Computed values

Si$_3$Ge$_5$ (space group Cm)
functional: Tersoff (force field)
mean atomic volume: 21.6 A^3/atom

zirconium orthosilicate (space group Pmc2$_1$)
functional: SevenNet-0 (machine-learned potential)
mean atomic volume: 15.7 A^3/atom
observed: ZrSiO4 (I41/amd): volume 10.90 Å³/atom (diffraction)

indium(III) sulfide (space group R$\bar{3}$)
functional: r2SCAN meta-GGA
mean atomic volume: 23.1 A^3/atom
observed: In2S3 (R-3c): volume 21.83 Å³/atom (diffraction)

B2 GdAg
functional: MACE-MPA-0 (machine-learned potential)
mean atomic volume: 25.0 A^3/atom
observed: volume 24.51 Å³/atom (diffraction)

villiaumite (sodium fluoride)
functional: rev-vdW-DF2
mean atomic volume: 12.7 A^3/atom
observed: volume 12.49 Å³/atom (341 K, diffraction)

Nb6BiSb (space group Pm-3)
functional: r2SCAN meta-GGA
mean atomic volume: 18.8 A^3/atom

ZnMg$_6$S$_7$ (space group R$\bar{3}$m), under biaxial strain of -1.5% in the (0001) plane
functional: PET-OMat-S+D3(BJ) (machine-learned potential)
mean atomic volume: 16.6 A^3/atom

L1₂-ordered AgPt$_3$
functional: DFT (PBEsol)
mean atomic volume: 15.3 A^3/atom
observed: volume 14.83 Å³/atom (diffraction)